Calculated properties

With EAM (force field), we obtain for omega-elemental tantalum a volume of 17.4 Å³ per atom. Experimentally, Ta (P-421m) has a volume of 18.44 Å³/atom (295 K, diffraction).
Calculations on W₅Ag [Cmmm] (+2% equibiaxial strain in (001)) with r²SCAN yield a longest W bond length in the first coordination shell of 3.308 Å and a lattice strain Δd/d0 of the (001) planes of -1.839 %.
Calculations on RuAuF₆ [R-3] with r²SCAN+rVV10 (remark: not the ground state; doubtful: the gap is so narrow that the bands may be inverted) yield an average electron effective mass of 2.31 m_e.
Calculations on CaFe2O4-type strontium scandate with GGA-PBEsol (remark: without LO-TO splitting) yield a highest optical phonon frequency at Γ of 631 cm-1.
With EAM (force field), we obtain for WAl₅ [R32] (remark: doubtful: it relaxed to a cell whose proportions differ from the given one's by over 8%; without LO-TO splitting) a highest optical phonon frequency at Γ of 275 cm-1.
Calculations on CsAlC₂S₅O [P1] with GGA-PBEsol yield a formation enthalpy of -0.54 eV/atom.
With r²SCAN, we obtain for calcium orthosilicate [Fddd] a formation enthalpy of -3.31 eV/atom. As measured, Ca2SiO4 (P21/c) has a formation enthalpy of -2308 kJ/mol, or -3.417 eV/atom (powder, 298 K, high-temperature oxide melt solution calorimetry).
Calculations on PbMgSnS₃ [Imm2] with mBEEF yield a formation enthalpy of -0.76 eV/atom.